Compound & Space group & Theory & Cell volume per atom [Å³/atom] & measured \\
\hline
ZnCl$_2$ (zinc(II) chloride) & R-3m, no. 166 & PET-OMAD-S+D3(BJ) (machine-learned potential) & 20 & ZnCl2 (P21/c): volume = 25.10 Å³/atom (diffraction) \\